DFT results

compound	space group	case	functional	remark	result	lab value
CdZn2O3	Imm2	-0.75% biaxial strain in the (100) plane	PBE+D4	-	mean atomic volume 13.4 Å³ per atom	-
orthorhombic La2Ag3Cu3Al4	Amm2, orthorhombic	+0.8% uniaxial strain parallel to [010]	PET-OMAD-S (machine-learned potential)	-	mean atomic volume 18.1 Å³ per atom	-
tetragonal Sr2TiCrO6	P4/mmm, tetragonal	-2.25% (001) biaxial strain, out-of-plane dimension fixed	PET-OMat-S (machine-learned potential)	-	energy relative to the unstrained structure 15.01 meV per atom; mean in-plane stress σ∥ (positive = tensile) -9.665 GPa	-
WMo3SSe7	-	sheet, +2% biaxial strain in its plane	PBE+SOC	-	computed bandgap energy 1.11 eV	-
tetragonal ordered LiBa0.5Sr0.5Br3	P4/mmm, tetragonal	-	PET-MAD-S 1.6 (machine-learned potential)	-	C44 18.41 GPa	-
Mn2CoPd	P4/mmm	+2% uniaxial strain along [001], other dimensions held	DFT (PBEsol)	-	near-Fermi-level density of states (DOS, window half-width ≈ 0.2 eV) 0.552 states/eV per atom; average Fermi velocity 3.359 10⁵ m/s; near-EF spin polarization 53.69 %; largest single-site spin moment (m_max) 3.471 μ_B; energy relative to the unstrained structure 3.313 meV per atom; stress along the uniaxial loading direction (positive for tension) 4.308 GPa	-
orthorhombic Ta2O5	Cmmm, orthorhombic	-	HSE06@PBE	-	computed bandgap energy 3.97 eV	Ta2O5 (phase not stated): band gap 4.2 eV (300 K)
monoclinic ordered Bi2Se1.5Te1.5	Pm, monoclinic	(001) in-plane biaxial strain of +1%	HSE06 hybrid DFT	-	computed minimum direct band gap 1.107 eV	-
orthorhombic KLaHf2O6	Amm2, orthorhombic	at p = 4 GPa	DFT (PBEsol)	-	maximum first-shell O–neighbour separation r_max 2.070 Å; volume change -2.352 %	-
tetragonal Ba3Ru2O7	I4/mmm, tetragonal	-	optB88-vdW	-	near-Fermi-level density of states (DOS, window half-width ≈ 0.4 eV) 0.462 states/eV per atom; near-EF spin polarization -22.04 %; largest single-site spin moment (m_max) 1.335 μ_B	-
trigonal ordered MoSe1.5Te0.5	P-3m1, trigonal	-	r2SCAN meta-GGA	-	direction-averaged hole mass mh (harmonic mean) 1.456 m₀	-
monoclinic LuYTa2O8	C2, monoclinic	same cell size and shape as ScYTa2O8	DFT (PBE)	without LO-TO splitting	ω_max(Γ) 812 cm-1	-
rhombohedral TaSi4C5	R3m, rhombohedral	-	DFT (PBEsol)	-	formation enthalpy -0.10 eV per atom	-
rhombohedral NaPt2S3	R-3m, rhombohedral	-	HSE06@PBE	-	computed bandgap energy 1.88 eV	-
tetragonal PbTiO3	P4mm	+2% biaxial strain in the (001) plane	DFT (PBEsol)	-	unit-cell parameter a 3.953 Å; ⟨dNN⟩ 2.020 Å; shortest Pb–neighbor distance in the first coordination shell 2.534 Å	unstrained PbTiO3 (tetragonal perovskite, P4mm): a = 3.904, c = 4.152 Å (300 K)
tetragonal WTeO6	P4/mmm, tetragonal	-	DFT (PBE)	doubtful	near-Fermi-level density of states (DOS, window half-width ≈ 0.2 eV) 0.122 states/eV per atom	-
monoclinic Ga5AlNSb5	Cm, monoclinic	-	RPBE	-	formation enthalpy -0.03 eV per atom	-
rhombohedral ordered Mg0.4Zn0.6O	R3m, rhombohedral	at p = 4 GPa	DFT (PBE)	-	mean atomic volume 11.9 Å³ per atom	-
T-YTaO4	-	-	r²SCAN+rVV10	-	CBM effective mass 1.87 m₀	-
hexagonal Ca5Ni9P7	P-6, hexagonal	-	DFT (PBE)	-	total magnetic moment per atom 0.00 μB per atom	-
trigonal ordered W0.5Mo0.5N	P-3m1, trigonal	(11-20) in-plane biaxial strain of +1%	PET-OMAD-S (machine-learned potential)	-	mean atomic volume 10.0 Å³ per atom	-
NiAs-type NiBi	-	+1% uniaxial strain parallel to [0001]	DFT-LDA	-	wavenumber of the lowest-lying optical phonon at the Brillouin zone centre (negative if imaginary) 97.53 cm-1	-
cubic RbAgF3	Pm-3m, cubic	input structure: Cmmm, No. 65	DFT (PBE)	-	near-Fermi-level density of states (DOS, window half-width ≈ 0.4 eV) 0.301 states/eV per atom; Hill-averaged shear modulus GH 20.34 GPa; Young's modulus (Voigt–Reuss–Hill average) 54.43 GPa; C11 94.29 GPa; C12 37.04 GPa; C44 16.13 GPa	-
HfTa	P4/mmm	on the lattice of NbTa	DFT (PBEsol)	-	near-Fermi-level density of states (DOS, window half-width ≈ 0.2 eV) 1.308 states/eV per atom	-
rhombohedral Li2HfMoO6	R-3, rhombohedral	-	PBEsol0	-	computed minimum direct band gap 4.465 eV	-
orthorhombic MgSnTa2O8	Amm2, orthorhombic	(010) in-plane biaxial strain of +1%	AM05	-	mean atomic volume 14.0 Å³ per atom	-
TiSiO4	Cmmm	-	DFT (PBEsol)	-	formation enthalpy -2.92 eV per atom	-
cubic perovskite BaNbO3	-	[110] axis strained by +1.5%, remaining dimensions unchanged	DFT (PBE)	-	⟨dNN⟩ 2.237 Å; shortest O–neighbor distance in the first coordination shell 2.060 Å; maximum first-shell O–neighbour separation r_max 2.076 Å	-
ThGeSe	I4/mmm	-	DFT (PBEsol)	doubtful	near-Fermi-level density of states (DOS, window half-width ≈ 0.2 eV) 0.209 states/eV per atom	-
rhombohedral RuCo	R-3m, rhombohedral	same cell size and shape as RuIr	DFT-LDA	-	total magnetic moment per atom 0.55 μB per atom	-
Ir	Im-3m	-	DFT-LDA	doubtful: it includes the strain energy of another functional's geometry	ΔE vs. FCC 696.5 meV per atom	-
hexagonal ordered AlSe0.5S0.5	P-6m2, hexagonal	same cell size and shape as Ga2SeS	vdW-DF-C09	-	computed minimum direct band gap 1.997 eV	-